With EAM (force field), we obtain for Co₂Fe₇ (No. 162) a volume of 11.6 Å3/atom.
As measured, unstrained WSe2 (P63/mmc) has a volume of 20.15 Å³/atom (diffraction). Calculations on 3R-tungsten diselenide (biaxial ε∥ = +0.5%, (0001) plane) with rev-vdW-DF2 yield a volume of 20.7 Å3/atom.
With AM05, we obtain for La₄Pd₂Zn₂BC (No. 139) a volume of 22.4 Å3/atom.
With PBEsol, we obtain for SnPbSi (No. 156) a volume of 31.3 Å3/atom.
Calculations on ScHfIr2 (Cmmm) with MACE-MPA-0 (machine-learned potential) (remark: doubtful: it relaxed to a cell whose proportions differ from the given one's by over 8%) yield a volume of 17.3 Å3/atom.
Experimentally, GaP (F-43m) at ambient pressure has a volume of 20.24 Å³/atom (diffraction). Calculations on GaP (gallium phosphide) (No. 194) (at 2 GPa) with GFN1-xTB (tight binding) yield a volume of 18.4 Å3/atom.
Calculations on K₂HfCl₂I₄ (No. 12) with HSE06 yield a volume of 39.5 Å3/atom.
With r²SCAN+SOC, we obtain for InAsS (No. 11) a volume of 22.1 Å3/atom.
Calculations on ordered Zn₀.₅Hg₀.₅S₀.₂₅Se₀.₂₅Te₀.₅ (No. 42) with PBEsol yield a volume of 27.2 Å3/atom.
With vdW-DF3-opt1, we obtain for ZrIrP (No. 189) a volume of 15.4 Å3/atom.
With PBEsol, we obtain for ordered BeCd₀.₅Zn₀.₅Se₂ (No. 156) a volume of 20.8 Å3/atom.
Calculations on MgSnPAs (No. 9) with r2SCAN yield a volume of 26.3 Å3/atom.
Calculations on CuIn (No. 194) with HSE06 yield a volume of 19.1 Å3/atom.
With MS-B86bl, we obtain for Be4IrIn (F-43m) a volume of 10.7 Å3/atom.
With PBEsol, we obtain for Ca₂La₂Rh (No. 123) a volume of 35.0 Å3/atom.
Calculations on Al2In2PAsSb2 (Fmm2) (+1% uniaxial strain along [100]) with r2SCAN yield a volume of 28.1 Å3/atom.